Experimentally, BiTlS2 (R-3m) at ambient pressure has a volume of 26.59 Å³/atom (295 K, diffraction). PBEsol predicts that BiTlS2 [R-3m, no. 166] (pressurized to 2 GPa) has a cell volume per atom of 25.1 A^3/atom.

r2SCAN predicts that Pt2AuAl [P4/mmm] has a cell volume per atom of 15.3 A^3/atom.

PET-OMat-S (machine-learned potential) gives Ga2SiS [I-42d, no. 122] a Voigt–Reuss–Hill shear modulus of 37.84 GPa, a Hill Young's modulus E_H of 93.76 GPa, an elastic stiffness c11 of 93.38 GPa, an elastic stiffness c12 of 44.20 GPa, an elastic stiffness c13 of 40.68 GPa and an elastic stiffness c33 of 100.5 GPa.

PET-OMat-S (machine-learned potential) predicts that AuAgSr2O4 [C2/m, no. 12] (under biaxial strain of +1% in the (100) plane) has a cell volume per atom of 16.4 A^3/atom.